At the r2SCAN meta-GGA level, the (11-20) surface of TiAs [P63/mmc] (3.6 Å film) shows an E_vac − E_F of 4.9 eV.
According to DFT (PBE), tetragonal Nb1 O6 Sr2 Ti1 [P4/mmm] has a length of lattice vector a of 5.658 angstrom, a cell parameter along the c axis of 4.012 angstrom, a density of 5.326 g cm⁻³, a mean distance to the closest neighbouring atom of 2.165 angstrom and an average distance d_avg from Nb to the 6 nearest atoms of 2.006 angstrom.
According to PBE+D3, the (10-10) facet of hexagonal GaN (5.6 Å film) (remark: doubtful: it includes the strain energy of another functional's geometry) has a surface formation energy of 1.8 J/m^2.
At the r2SCAN meta-GGA level, a nanosheet of ordered AlSe0.5S0.5 shows an E_vac − E_VBM of 6.3 eV.
According to DFT-LDA, a nanosheet of orthorhombic ordered GeS0.5Se0.5 [Pmc21] (2 layers) (remark: doubtful: it includes the strain energy of another functional's geometry) has a cleavage energy E_cl of 0.5 J/m^2.
According to vdW-DF-C09, the (0 1 0) facet of rhombohedral Ag1 Al3 [R-3m] (5.8 Å film) has a mean density of states in a window of roughly ±0.2 eV centred on E_F of 0.392 states/eV per atom.
At the DFT (PBEsol) level, As-site P (P(As)) in monoclinic As1 Li1 Se2 [C2/m] (1 in 8) shows a substitution energy of 0.2 eV.
At the r²SCAN+rVV10 level, a nanosheet of orthorhombic As2 O3 [Fdd2] (1 layer) (remark: doubtful: it includes the strain energy of another functional's geometry) shows a formation energy from the elements of -1.3 eV/atom.
At the RPBE level, the (0 0 1) facet of fcc Co (8.7 Å film) shows an E_vac − E_F of 4.4 eV. As measured, Co (fcc, Fm-3m) has a work function of 5 eV.
At the DFT (PBE) level, tetragonal Hf1 O8 Si2 Sn1 [I-4m2] shows a length of lattice vector a of 6.608 angstrom and a cell parameter along the c axis of 6.055 angstrom.
According to PET-OMat-S+D3(BJ) (machine-learned potential), orthorhombic In2 Te5 [Cmc21] has a cell volume per atom of 34 Å^3/atom. Measurements on In2 Te5 (C2/c) find a volume of 35.19 Å³/atom (diffraction).
According to DFT (PBEsol), the (1 1 0) facet of L10 MgIn (4.6 Å film) (remark: doubtful: the k-mesh, or the interpolation on it, may be too coarse) has a mean density of states in a window of roughly ±0.2 eV centred on E_F of 0.487 states/eV per atom.
According to PET-OMat-S (machine-learned potential), MgHg2S3 [P3m1] has a cell volume per atom of 26 Å^3/atom.
According to rSCAN, the (1 0 0) facet of orthorhombic ordered TiSi0.5Ge0.5 [Pmn21] (3.7 Å film) has a mean density of states in a window of roughly ±0.2 eV centred on E_F of 0.727 states/eV per atom.
According to SevenNet-l3i5 (machine-learned potential), tetragonal Nb1 Ru3 Ta2 [P4/mmm] has a formation energy from the elements of -0.3 eV/atom.
At the PET-OMAD-S (machine-learned potential) level, the (11-20) surface of GaAl3N4 [P3m1] (7.8 Å film) shows a surface formation energy of 2.2 J/m^2.
At the DFT (PBEsol) level, rhombohedral Ge3 N8 Zr3 [R-3m] shows a c13 of 135.5 GPa, a c33 of 371.7 GPa and a c44 of 63.11 GPa.
According to HSEsol, a neutral Ni vacancy (site 2 of 2) in MgNiO2 [C2/m] (24-atom cell) has a calculated widest gap in the density of states around E_F of 1.544 eV, a calculated HOMO-LUMO gap of 0.673 eV, a cell spin magnetic moment of 6 Bohr magnetons and a largest on-site spin moment of 1.691 Bohr magnetons.
At the DFT-LDA level, the (110) surface of PdNiSi2 [Pmm2] (6.8 Å film) shows an E_vac − E_F of 5.0 eV.
According to DFT (PBE), AlB2-type NbB2 [P6/mmm] has a length of lattice vector a of 3.106 angstrom, a cell parameter along the c axis of 3.334 angstrom, a density of 6.828 g cm⁻³, a mean distance to the closest neighbouring atom of 2.012 angstrom and an average distance d_avg from Nb to the 12 nearest atoms of 2.448 angstrom. In the lab, it shows a = 3.11, c = 3.27 Å (C32 (AlB2 type)) and a density of 6.9 g/cm³.
According to LDA (VWN), the (0 1 0) facet of orthorhombic ordered W0.5Mo0.5 [Cmmm] (11.1 Å film) has a mean density of states in a window of roughly ±0.2 eV centred on E_F of 0.766 states/eV per atom.
According to DFT (PBEsol), trigonal C1 Ge5 Si2 [P3m1] has a cell volume per atom of 19 Å^3/atom.
At the PBE+D3 level, neutral interstitial O (O(i)) in cubic BaSnO3 (40-atom cell) shows a calculated widest gap in the density of states around E_F of 0.838 eV and a calculated HOMO-LUMO gap of 0.838 eV. Measurements on undoped BaSnO3 (perovskite, Pm-3m) find a band gap of 3.2 eV.
According to DFT (PBE), GaGe8Si3 [P1] (close pair) has a length of lattice vector a of 8.016 angstrom, a lattice parameter b of 8.018 angstrom, a cell parameter along the c axis of 10.72 angstrom and a shortest Ga–Ga distance of 2.553 angstrom.